* Sc2S3 in Fddd, anion: S: r²SCAN energy change on hydrolysis to give H2S -0.69 eV per H₂O
* ErZn12(100) in I4/mmm: r²SCAN surface energy 1.18 J/m²
* NiHfBr6 in P-31c: r²SCAN+rVV10 net magnetic moment μ 0.00 μ_B/atom
* Ag3VO4 (silver orthovanadate) in I-42m: r²SCAN volume 15.2 Å3/atom; vs expt.: Ag3VO4 (C2/c): volume 14.55 Å³/atom (153 K, diffraction)